When NaS2Sb (P-1) is measured, the volume is 23.95 Å³/atom (diffraction). We ran GGA-PBEsol on NaS2Sb (R-3m) and found that its volume is 22.3 Å³ per atom.
We ran GGA-PBE on GaNi2Ta2 (P4/mbm) and found that its volume is 14.6 Å³ per atom.
In experiments on AlO3Y (P63/mmc), the volume is 12.34 Å³/atom (diffraction). We ran r²SCAN on cubic perovskite AlO3Y (Pm-3m) and found that its volume is 10.0 Å³ per atom.
We ran PET-MAD-S 1.6 (machine-learned potential) on Sn3Ge3N8 (P-6) (+2% biaxial strain in the (0001) plane) and found that its volume is 14.8 Å³ per atom.
Measurements on AgF4K2 (Cmce) find a volume of 17.95 Å³/atom (200 K, diffraction). We ran SevenNet-l3i5 (machine-learned potential) on AgF4K2 (C2/m) and found that its volume is 17.9 Å³ per atom.
We ran MACE-MPA-0 (machine-learned potential) on Ti4InAlO2 (P-6m2) and found that its volume is 13.6 Å³ per atom.
When Cd (P63/mmc) is measured, the volume is 21.59 Å³/atom (diffraction). When Cd (Fm-3m) is calculated with r²SCAN, the volume is 21.8 Å³ per atom.
When AlBNP (P-6m2) is calculated with vdW-DF-C09, the volume is 14.1 Å³ per atom.
In the lab, unstrained Se2Si (Ibam) shows a volume of 28.28 Å³/atom (diffraction). We ran PET-OMat-S+D3(BJ) (machine-learned potential) on Se2Si (P3121) (-1% biaxial strain in the (0001) plane) and found that its volume is 24.1 Å³ per atom.
When AlGa6InSb8 (F-43m) (+3% biaxial strain in the (110) plane) is calculated with r²SCAN, the volume is 31.1 Å³ per atom.
Measurements on unstrained Bi4Te3 (R-3m) find a volume of 34.22 Å³/atom (diffraction). When pilsenite (Bi4Te3) (-3% biaxial strain in the (0001) plane) is calculated with GFN1-xTB (tight binding), the volume is 30.8 Å³ per atom.
Experiment gives Zr (Im-3m) at ambient pressure a volume of 23.72 Å³/atom (diffraction). When β-Zr (at 1.5 GPa) is calculated with r²SCAN, the volume is 22.6 Å³ per atom.